Calculated properties

| crystal | symmetry | system | theory | result | experiment |
|---|---|---|---|---|---|
| C1 Mo3 N3 Ti1 | P3m1 | -0.75% biaxial strain in the (11-20) plane | r²SCAN | a 2.868 Å; c-axis length 22.30 Å; density 8.102 g/cm^3; mean distance to the closest neighbouring atom 2.138 Å; shortest bond length from C to its first coordination sphere 2.138 Å; maximum distance from C to its first-shell neighbors 2.187 Å | - |
| Cl1 Ga2 Sb1 | P-6m2 | at 1 GPa | rev-vdW-DF2 | a 3.589 Å; c-axis length 19.12 Å; density 4.621 g/cm^3; mean distance to the closest neighbouring atom 2.610 Å; shortest bond length from Cl to its first coordination sphere 2.636 Å; maximum distance from Cl to its first-shell neighbors 2.636 Å | - |
| Cl2 In1 P2 V1 | Pm | - | rev-vdW-DF2 | a 4.502 Å; cell length b 3.406 Å; c-axis length 8.215 Å; density 3.941 g/cm^3; mean distance to the closest neighbouring atom 2.438 Å; conventional unit cell angle β 92.38 deg | - |
| Ga1 In1 N3 Y1 | C2/m | - | PBEsol | a 14.18 Å; cell length b 3.313 Å; c-axis length 6.487 Å; density 7.093 g/cm^3; mean distance to the closest neighbouring atom 2.184 Å; conventional unit cell angle β 104.1 deg | - |
| Ge1 Li8 O8 Si1 | Amm2 | +1% uniaxial strain along [010] | PBE | a 6.008 Å; cell length b 7.813 Å; c-axis length 7.358 Å; density 2.733 g/cm^3; mean distance to the closest neighbouring atom 1.826 Å; shortest bond length from Ge to its first coordination sphere 1.783 Å | - |
| Fe3 Pr2 Ru8 Tb1 | Immm | - | PBE | a 4.360 Å; cell length b 9.339 Å; c-axis length 11.92 Å | - |
| Sc3In2N5 | R-3m | at 8 GPa | PBEsol | a 3.196 Å; c-axis length 38.40 Å; density 6.375 g/cm^3; mean distance to the closest neighbouring atom 2.228 Å; shortest bond length from Sc to its first coordination sphere 2.208 Å; maximum distance from Sc to its first-shell neighbors 2.239 Å | - |
| cattierite (CoS2) | - | no spin | PBEsol | a 5.382 Å; density 5.242 g/cm^3 | CoS2 (cattierite, Pa-3): density 4.8213 g/cm³ (X-ray density); CoS2 (pyrite, Pa-3): a = 5.535 Å (powder XRD) |
| Co3 Cu2 | P3m1 | +2% biaxial strain in the (0001) plane | PBE | a 2.555 Å; c-axis length 20.54 Å; density 8.691 g/cm^3; mean distance to the closest neighbouring atom 2.495 Å; shortest bond length from Cu to its first coordination sphere 2.555 Å; maximum distance from Cu to its first-shell neighbors 2.580 Å | - |
| Ag1 Cl6 Cs2 Y1 | Fm-3m | - | PBEsol | a 10.58 Å; density 3.789 g/cm^3; mean distance to the closest neighbouring atom 2.841 Å | a = 10.693 Å (elpasolite (cubic K2NaAlF6 type), powder X-ray diffraction) |
| Zr3NbNi2 | Fd-3m | - | PBE | a 12.00 Å | - |
| Al2 Ba3 Si2 | Immm | +3% biaxial strain in the (010) plane | PBEsol | a 4.387 Å; cell length b 4.917 Å; c-axis length 20.44 Å; density 3.933 g/cm^3; mean distance to the closest neighbouring atom 2.968 Å; shortest bond length from Si to its first coordination sphere 2.577 Å | Al2 Ba3 Si2 (Immm): a = 4.204, b = 5.081, c = 19.57 Å (diffraction, on the paper's own axes) |
| Cu2 Ta1 Zr1 | P4mm | at 4 GPa | PBEsol | a 4.412 Å; c-axis length 9.403 Å; density 10.87 g/cm^3; mean distance to the closest neighbouring atom 2.668 Å; shortest bond length from Zr to its first coordination sphere 2.689 Å; maximum distance from Zr to its first-shell neighbors 3.252 Å | - |
| Re1 Ru9 | P-6m2 | -0.5% biaxial strain in the (0001) plane | LDA | a 2.666 Å; c-axis length 21.18 Å; density 13.96 g/cm^3; mean distance to the closest neighbouring atom 2.614 Å; shortest bond length from Re to its first coordination sphere 2.640 Å; maximum distance from Re to its first-shell neighbors 2.666 Å | - |
| Na1 S2 Yb1 | R-3m | - | r²SCAN | a 3.893 Å; c-axis length 19.77 Å; density 4.996 g/cm^3; mean distance to the closest neighbouring atom 2.741 Å; shortest bond length from Na to its first coordination sphere 2.886 Å; maximum distance from Na to its first-shell neighbors 2.886 Å | a = 3.901, c = 19.736 Å (diffraction) |
| O4 Si1 Ti1 | F-43m | - | PBEsol | a 7.908 Å; density 1.880 g/cm^3; mean distance to the closest neighbouring atom 1.655 Å; shortest bond length from Ti to its first coordination sphere 1.797 Å; maximum distance from Ti to its first-shell neighbors 1.797 Å | - |
| Mo2 S3 Se1 | - | two-dimensional structure | PBE | a 3.216 Å; cell length b 5.565 Å; mean distance to the closest neighbouring atom 2.431 Å; vertical height h between the lowest and highest atoms 3.283 Å; shortest bond length from S to its first coordination sphere 2.405 Å; maximum distance from S to its first-shell neighbors 2.420 Å | - |
| Mn1 Mo1 N2 | P-6m2 | at 6 GPa | PBEsol | a 2.799 Å; c-axis length 10.45 Å; density 8.380 g/cm^3; mean distance to the closest neighbouring atom 2.055 Å; shortest bond length from N to its first coordination sphere 2.025 Å; maximum distance from N to its first-shell neighbors 2.124 Å | - |
| Cu1 Nb1 O3 | R-3c | -1.2% uniaxial strain along [1-100] | LDA | a 5.071 Å; c-axis length 14.20 Å; density 6.377 g/cm^3; mean distance to the closest neighbouring atom 1.934 Å; shortest bond length from O to its first coordination sphere 1.915 Å; maximum distance from O to its first-shell neighbors 1.992 Å | - |
| HfZrSe4 | R-3m | at 6 GPa | r²SCAN | a 4.928 Å; c-axis length 17.69 Å; density 7.841 g/cm^3; mean distance to the closest neighbouring atom 2.632 Å | - |
| Ga1 In2 S2 Te2 | Pm | +3% uniaxial strain along [100] | PBE+D3(BJ) | a 7.593 Å; cell length b 4.049 Å; c-axis length 13.07 Å; density 5.119 g/cm^3; mean distance to the closest neighbouring atom 2.588 Å; shortest bond length from Ga to its first coordination sphere 2.276 Å | - |
| Hf1 Se2 Sn1 Te2 | - | two-dimensional structure | PBE | a 3.869 Å; cell length b 7.021 Å; mean distance to the closest neighbouring atom 2.759 Å; vertical height h between the lowest and highest atoms 3.425 Å | - |
| Ag2 O2 Pb1 | C2/c | - | r²SCAN | a 8.671 Å; cell length b 8.898 Å; c-axis length 6.089 Å; density 8.546 g/cm^3; mean distance to the closest neighbouring atom 2.124 Å; conventional unit cell angle β 131.2 deg | b = 8.704 Å (crystal structure refinement, on the paper's own axes) |
| Au2AgIn2 | P3m1 | - | PBE+D3(BJ) | a 3.046 Å; c-axis length 25.16 Å; density 12.02 g/cm^3; mean distance to the closest neighbouring atom 2.951 Å; shortest bond length from Au to its first coordination sphere 2.855 Å; maximum distance from Au to its first-shell neighbors 3.065 Å | - |
| Ge3Si | C2/m | +2% uniaxial strain along [001] | LDA | a 12.99 Å; cell length b 3.914 Å; c-axis length 6.942 Å; density 4.698 g/cm^3; mean distance to the closest neighbouring atom 2.402 Å; shortest bond length from Si to its first coordination sphere 2.374 Å | - |
| MnFePtCo5 | Pmmm | - | PBE | a 3.616 Å; cell length b 5.125 Å; c-axis length 5.155 Å; density 10.44 g/cm^3; mean distance to the closest neighbouring atom 2.489 Å; shortest bond length from Pt to its first coordination sphere 2.563 Å | - |
| Ca1 Cl1 I2 Rb1 | P4/mmm | at 4 GPa | PBE | a 5.920 Å; c-axis length 5.109 Å; density 3.848 g/cm^3; mean distance to the closest neighbouring atom 2.988 Å; average nearest-neighbor distance at the 2-coordinate Ca site 2.554 Å | - |
| Ti2GeSi3 | C222 | +2.4% uniaxial strain along [001] | PBE | a 4.858 Å; cell length b 8.633 Å; c-axis length 8.577 Å; density 4.665 g/cm^3; mean distance to the closest neighbouring atom 2.569 Å; shortest bond length from Ge to its first coordination sphere 2.577 Å | - |
| Hf2 La1 Na1 O6 | P4/mmm | - | PBE | a 4.083 Å; c-axis length 8.288 Å; density 7.390 g/cm^3; mean distance to the closest neighbouring atom 2.209 Å; shortest bond length from Hf to its first coordination sphere 2.038 Å; maximum distance from Hf to its first-shell neighbors 2.106 Å | - |
| Pt1 Se1 Te1 | P3m1 | - | PBE+D3(BJ) | a 3.923 Å; c-axis length 4.901 Å; density 10.21 g/cm^3; mean distance to the closest neighbouring atom 2.610 Å | - |
| As4 K1 Mn4 Rb1 | Cmmm | - | PBE | a 5.645 Å; cell length b 14.41 Å; c-axis length 5.644 Å | - |
| C1 Cr1 N1 Ti1 | Cm | -0.75% biaxial strain in the (001) plane | PBEsol | a 5.024 Å; cell length b 2.969 Å; c-axis length 5.058 Å; density 5.887 g/cm^3; mean distance to the closest neighbouring atom 2.043 Å; shortest bond length from N to its first coordination sphere 2.075 Å | - |